Simulation summary

Q: What does r2SCAN give for Al2Cu2STe3 (C2, #5)?
A: The average volume per atom is 25 A^3/atom.

Task: estimate the r2SCAN+rVV10 result for the AsInS (1 0 0) surface (P21/m, #11).
Answer: ionization energy 4.6 eV

Q: What does r2SCAN, harmonic give for Ag3Pd6Te (P21/m, #11)?
A: The lowest Γ-point optical phonon frequency (r2SCAN, negative if imaginary) is 45 cm-1, the highest q = 0 phonon frequency from the analytic part of the r2SCAN dynamical matrix is 204 cm-1, the lowest r2SCAN phonon frequency at zone-boundary points q = G/2 (negative if imaginary) is 25 cm-1, the frequency of the leading phonon instability in r²SCAN (negative, 0 if no mode is unstable) is 0 cm-1, the ω_max (r2SCAN) is 208 cm-1 and the ⟨ω_ph⟩ (r2SCAN) is 122 cm-1.

Task: estimate the r2SCAN result for CGeNb3 (Cmcm, #63).
Answer: net magnetic moment μ 0.0 μB/atom

Q: What does r2SCAN give for Ba2FeGe2O7 (P-421m, #113)?
A: The net magnetic moment μ is 0.0 μB/atom.

Task: estimate the r2SCAN+rVV10 result for Ag3Se8Sn4 (C2/m, #12).
Answer: shear modulus of elasticity 25 GPa and elastic modulus (E) 66 GPa

Task: estimate the r2SCAN result for W3Al2GeSi3 (C2).
Answer: spin polarization P of the electric current (P < 0 for minority spin) 0.00 %, ħω_p (minimum over directions) 2.30 eV, largest principal value of the plasma frequency tensor 3.65 eV, ρ × λ 22.9 10⁻¹⁶ Ω m², resistivity–mean free path product along the most favorable axis 15.9 10⁻¹⁶ Ω m² and (ρλ)_max (worst axis) 31.3 10⁻¹⁶ Ω m²

Q: What does r2SCAN give for Ir5Mn3 (Cmmm, #65)?
A: The mass density is 16.97 g/cm3, the energy relative to competing phases is 37 meV per atom, the atomization energy per atom is 5.99 eV per atom and the DOS at E_F is 0.77 per eV per atom.

Measurements on Mo2Ni3O11Se (P-1) find a volume of 11.78 Å³/atom (293 K, diffraction).
Q: What does r2SCAN+U give for Mo2Ni3O11Se (P-1, #2)?
A: The average volume per atom is 12 A^3/atom.

Q: What does r2SCAN's harmonic phonons give for In4O9Sc2 (P-3c1, #165)?
A: The fixed-lattice zero-point renormalisation (ZPR) of the bandgap using r2SCAN phonons is -345 meV and the band gap renormalization at 300 K (fixed lattice, r2SCAN phonons) is -422 meV.

Q: What does HSE06 give for Gd2O4Ra (Pnma, #62)?
A: The computed direct band gap is 4.78 eV.

Q: What does r2SCAN give for L12 Fe3Pt (Pm-3m)?
A: The enthalpy of formation is -0.2 eV per atom.

Task: estimate the r2SCAN result for η-Hf3N2 (R-3m).
Answer: enthalpy of formation -1.6 eV per atom

Q: What does the study of a defect (r2SCAN, against HSE06's band edges) give for Cl on O's site in Ca3GeO (Pnma)?
A: The ΔH_f of the defect at E_F = E_VBM + E_g/2 in its most favorable growth limit is 2.03 eV and the formation energy of the defect on its preferred site (Fermi level at midgap, most favourable chemical potentials) is 2.03 eV.

Q: What does r2SCAN give for the (001) surface of SrY2O4 (Pnma)?
A: The semilocal electron affinity χ = E_vac − E_C is 1.32 eV and the semilocal IP is 5.61 eV.

Q: What does HSE06 give for alarsite (AlAsO4)?
A: The N_v*K* (electrons, HSE06) is 1, the smallest principal electron effective mass (HSE06) is 0.48 m_0, the largest principal electron effective mass (HSE06) is 0.51 m_0, the HSE06 minimum direct CB1–CB2 splitting near the CBM is 1.17 eV, the assured Fermi surface complexity factor for electrons from HSE06 is 1 and the assured electron density-of-states effective mass (HSE06) is 0.49 m_0.